Sc2In in #194 by PBEsol => density of states within about 0.2 eV of the Fermi energy 1.354 states/eV per atom
CsRbCa2Cl6 in #123 by HSE06@PBE => computed VBM–CBM gap 6.59 eV
Ta2W2CN in P2/m, +1.5% uniaxial strain along [100] by r²SCAN => longest Ta–X distance (X = first-shell neighbor) 2.166 Å, average lateral strain -0.583 %
RuCo2NiSi8 in #10, (001)-plane biaxial strain: -0.5% by PET-OMat-S (machine-learned potential) => strain energy 0.379 meV atom⁻¹, average in-plane stress (tensile positive) -0.836 GPa
TiN in P63/mmc by PBE => E_f -1.47 eV atom⁻¹; vs measured: TiN (face-centred cubic, Fm-3m): formation enthalpy = -336.6 kJ/mol, or -1.744 eV/atom (298 K)
RhCo in #187 by PBEsol => density of states within about 0.2 eV of the Fermi energy 1.193 states/eV per atom, average band velocity magnitude at E_F 3.389 10⁵ m/s, spin polarization ratio near the Fermi energy -13.04 %, maximum site-projected spin moment 1.906 μB
AgTaO3 in #221 by GLLB-SC => computed E_g (direct) 4.430 eV
Ba2RuTaO6 in #123, (001)-plane biaxial strain: +1.2% by PBEsol => unit-cell edge length a 4.103 Å, lattice constant c 7.998 Å, D_calc 8.047 g cm⁻³, avg. NN distance r_NN 2.163 Å, minimum distance from O to its nearest neighbors 1.952 Å, longest O–X distance (X = first-shell neighbor) 2.052 Å
2H-Si0.5Ge0.5 by HSE06@PBE => computed E_g (direct) 1.065 eV
NbWMo2Se8 in P-6m2, -0.75% uniaxial strain along [1-100] by rev-vdW-DF2 => mean atomic volume 20.8 Å3/atom
InNbO4 in #65 by r²SCAN => direction-averaged hole mass m_h (harmonic mean) 1.920 m0
CaZnFe4O8 in #160, -3% [1-100] uniaxial strain by PBE (remark: doubtful: the cells may differ in a second way, such as a distortion that only some of them made, so their differences needn't come from the stated change) => density of states within about 0.4 eV of the Fermi energy 0.458 states/eV per atom, spin polarization ratio near the Fermi energy -25.35 %, maximum site-projected spin moment 3.652 μB, strain energy 3.067 meV atom⁻¹, uniaxial stress (+ tensile, − compressive) -3.618 GPa
ZrVC2 in #123, +3% biaxial strain in (001), no Poisson relaxation by r²SCAN => density of states at the Fermi level 0.508 states/eV per atom, average band velocity magnitude at E_F 3.976 10⁵ m/s, strain energy 35.01 meV atom⁻¹, average in-plane stress (tensile positive) 15.70 GPa
low quartz (SiO2), (0001)-plane biaxial strain: -4.5% by non-SCC DFTB (tight binding) => mean atomic volume 11.3 Å3/atom; vs measured: unstrained SiO2 (P3121): volume = 12.56 Å³/atom (diffraction)
rock salt LiCl, +2% biaxial strain in (110), no Poisson relaxation by PET-OMAD-S (machine-learned potential) => wavenumber of the lowest-lying optical phonon at the Brillouin zone centre (negative if imaginary) 159.4 1/cm
TaMoCN in #8 by PET-OMAD-S (machine-learned potential) => E_f -0.75 eV atom⁻¹
SnGeSSe in R3m by r²SCAN (remark: doubtful) => direction-averaged hole mass m_h (harmonic mean) 0.334 m0
rock salt LaAs, under an applied pressure of 1 GPa by PET-OMat-S (machine-learned potential) (remark: without LO-TO splitting) => highest optical phonon frequency at Γ 115 1/cm
ordered Ge0.7Si0.3 in #160, -3% [11-20] uniaxial strain, lateral dimensions fixed by PBEsol => avg. NN distance r_NN 2.384 Å, minimum distance from Ge to its nearest neighbors 2.378 Å, longest Ge–X distance (X = first-shell neighbor) 2.442 Å
MgCd2O3 in Imm2 by PBE (remark: doubtful) => direction-averaged hole mass m_h (harmonic mean) 0.416 m0
GeSi3 in Pm, -3% biaxial strain in the (001) plane by PBE (remark: doubtful) => strain energy 25.08 meV atom⁻¹
LiCaGaAs2 in P3m1 by SevenNet-l3i5+D3(BJ) (machine-learned potential) => arithmetic mean of the Voigt and Reuss shear moduli 22.86 GPa, modulus of elasticity (Hill average) 59.15 GPa, single-crystal elastic constant C11 78.47 GPa, single-crystal elastic constant C12 34.56 GPa, single-crystal elastic constant C13 31.69 GPa, single-crystal elastic constant C33 77.28 GPa
Cr4MoN5 in #187 by LDA => mean atomic volume 8.2 Å3/atom
ordered Mg0.6Zn0.4O in #12, (001)-plane biaxial strain: -1.6% by PBEsol => computed E_g (direct) 2.677 eV
As2Te3, sheet, +1.2% biaxial strain in its plane by HSE06@PBE => electron affinity 4.20 eV
galena (PbS) in #225, +1.5% [110] uniaxial strain by PET-OMAD-S (machine-learned potential) => strain energy 0.792 meV atom⁻¹, uniaxial stress (+ tensile, − compressive) 0.653 GPa
ordered Sc2Se1.5Te1.5 in #12 by LDA (remark: doubtful: the gap is so narrow that the bands may be inverted) => effective mass of electrons 0.24 m0
Ti3Mn3InP in #38 by PBEsol => density of states within about 0.2 eV of the Fermi energy 0.718 states/eV per atom, spin polarization ratio near the Fermi energy -17.15 %, maximum site-projected spin moment 0.635 μB
KAgH2O2 in Pm by GW (G₀W₀@PBE) => computed E_g (direct) 2.721 eV
ordered Sn0.25Ge0.375Si0.375 in #156, under an applied pressure of 2 GPa by PBEsol => mean atomic volume 23.7 Å3/atom
AuIn in R-3m by PBE (remark: doubtful: it includes the strain energy of another functional's geometry) => relative energy vs. the Cmmm polymorph -41.74 meV atom⁻¹
ScAlGa2N4 in Pm by PW91 => mean atomic volume 12.2 Å3/atom